Calculated properties

We ran DFT-LDA on GeSiC (space group P3m1) and found that its density of states within about 0.2 eV of the Fermi energy is 0.179 states/eV per atom.
We ran PET-OMAD-S (machine-learned potential) on RbKLiRhH6 (space group P3m1) and found that its Hill-averaged shear modulus GH is 9.38 GPa, its E_VRH is 23.69 GPa, its single-crystal elastic constant C11 is 34.91 GPa, its single-crystal elastic constant C12 is 11.40 GPa, its single-crystal elastic constant C13 is -1.05 GPa and its single-crystal elastic constant C33 is 62.56 GPa.
When ZnAs (space group Pbca) (at 8 GPa) is calculated with PBEsol+D3(BJ) (remark: doubtful), the calculated lowest direct bandgap is 0.864 eV.
When TiTaNb2 (space group F-43m) is calculated with DFT (PBEsol), the incompressibility is 171 GPa.
We ran r²SCAN+D3(BJ)-ATM on SrLuAgSe3 (space group Cmcm) and found that its hole conductivity effective mass (directional harmonic mean) is 0.439 m0.
We ran HSE06 hybrid DFT on YHfIr2 (space group P4/mmm) and found that its density of states within about 0.2 eV of the Fermi energy is 0.329 states/eV per atom and its average vF is 6.056 10⁵ m/s.
We ran r2SCAN meta-GGA on LiScPtSi (space group F-43m) (remark: doubtful) and found that its average electron effective mass is 0.79 m0.
We ran evGW0@PBEsol on GaAl4As4Bi (space group I-4m2) and found that its calculated lowest direct bandgap is 1.258 eV.
We ran r2SCAN meta-GGA on TaSi (space group Cmcm) and found that its V/N is 15 Å³/atom.
We ran DFT (PBEsol) on Rh2AuGe (space group P4/mmm) and found that its lowest q = 0 optical phonon frequency ν_opt (minus sign if imaginary) is 13.36 cm⁻¹.
When NaLiCdTiO4 (space group I-4) is calculated with SevenNet-l3i5+D3(BJ) (machine-learned potential), the V/N is 13 Å³/atom.
We ran r2SCAN meta-GGA on TiNbAu (space group P-3m1) and found that its e-ph resistivity at 300 K (I ∥ ab) is 80.53 uOhm cm, its ρc (phonon-limited, 300 K) is 70.47 uOhm cm, its e-ph coupling constant is 0.511 and its mean free path of electrons at 300 K is 3.493 nm.
When AuZn (space group I41/amd) is calculated with DFT-LDA, the heat of formation is -0.2 eV per atom. In experiments on AuZn (Pm-3m), the formation enthalpy is -46.1 kJ/mol (298 K).
When Ba2LiAuAs2 (space group P-6m2) (-2% (10-10) biaxial strain) is calculated with DFT (PBEsol), the V/N is 26 Å³/atom.
When HfV2Rh9 (space group P-3m1) (+1.6% (0001) biaxial strain) is calculated with DFT (PBEsol), the V/N is 14 Å³/atom.
We ran DFT (PBEsol) on MgZnSeTe (space group Cc) and found that its average electron effective mass is 0.13 m0.
We ran DFT (PBEsol) on SrCaAgSb (space group F-43m) and found that its Hill-averaged shear modulus GH is 25.36 GPa, its E_VRH is 63.26 GPa, its single-crystal elastic constant C11 is 79.08 GPa, its single-crystal elastic constant C12 is 23.02 GPa, its single-crystal elastic constant C44 is 23.72 GPa and its Poisson's ratio (Voigt–Reuss–Hill average) is 0.247.
When Rh2CuAl (space group Fm-3m) is calculated with r2SCAN meta-GGA (remark: without LO-TO splitting), the highest-frequency Γ mode without LO–TO splitting is 306 cm⁻¹.
When NiPt2Se6 (space group R-3) is calculated with r²SCAN+rVV10, the density of states within about 0.4 eV of the Fermi energy is 0.366 states/eV per atom and the mixing energy relative to NiSe2 and PtSe2 in the P-3m1 structure is 12.40 meV atom⁻¹.
We ran PET-OMat-S+D3(BJ) (machine-learned potential) on Zn2Cd2SSe2Te (space group Amm2) and found that its Hill-averaged shear modulus GH is 18.99 GPa, its E_VRH is 50.91 GPa, its ω_max(Γ) of the simulation cell is 252.8 cm⁻¹, its mixing energy relative to Cd4SSe2Te and Zn4SSe2Te in the Amm2 structure is 13.50 meV atom⁻¹, its Poisson's ratio (Voigt–Reuss–Hill average) is 0.340 and its longitudinal sound velocity vl (polycrystalline) is 3.827 km/s.
We ran PET-OMAD-S (machine-learned potential) on CuInTeS (space group Cc) and found that its heat of formation is -0.3 eV per atom.
We ran DFT-LDA on BiSeBr (space group P2_1/m) and found that its V/N is 31 Å³/atom.
We ran MACE-MPA-0 (machine-learned potential) on Hf3TaO (space group Pm-3m) and found that its incompressibility is 202 GPa.
When ordered Ge0.25Si0.75 (space group P-6m2) is calculated with SOGGA11-X, the calculated lowest direct bandgap is 3.100 eV.
When CdNSe3 (space group R-3) is calculated with r²SCAN+D3(BJ), the V/N is 21 Å³/atom.
We ran DFT (PBEsol) on SbTe2 (space group C2/m) (remark: doubtful: it includes the strain energy of another functional's geometry) and found that its heat of formation is 0.0 eV per atom.
We ran MACE-MPA-0 (machine-learned potential) on corundum V2O3 (space group R-3c) (remark: doubtful: it relaxed to a cell whose proportions differ from the given one's by over 8%) and found that its V/N is 11 Å³/atom. As measured, it has a volume of 9.88 Å³/atom (diffraction).
When Rb2KTlCl4 (space group P2/m) is calculated with MACE-MPA-0 (machine-learned potential), the heat of formation is -1.8 eV per atom.
When RbNaH2Cl4 (space group I422) is calculated with HSE06 hybrid DFT, the calculated lowest direct bandgap is 6.155 eV.
When Sr2YAgTe4 (space group P2/m) is calculated with optB88-vdW, the V/N is 33 Å³/atom.
We ran HSE06 hybrid DFT on Cs2ThAu2Te4 (space group C2/m) and found that its calculated lowest direct bandgap is 1.412 eV.
We ran r²SCAN+rVV10 on ZnPSe2S (space group P-1) and found that its mixing energy relative to ZnPS3 and ZnPSe3 in the R-3 structure is 3.597 meV atom⁻¹.